Simulation summary

When PbO (P4/nmm) is measured, the band gap is 1.9 eV (tetragonal alpha-PbO, optical measurement).
Task: estimate the HSE06 with spin-orbit coupling result for α-plumbous oxide.
Answer: computed band gap 1.9 eV

Q: What does DFT-r2SCAN give for In3S4 (R-3m)?
A: The energy of formation is -0.7 eV per atom.

Task: estimate the r2SCAN+rVV10 result for La2CuSbSe5 (Ima2).
Answer: density 6.56 g/cm³ and cohesive energy 4.62 eV/atom

Task: estimate the r2SCAN+rVV10 result for the (100) face of NaMg2BiSe (P2_1/c).
Answer: ionization potential 3.4 eV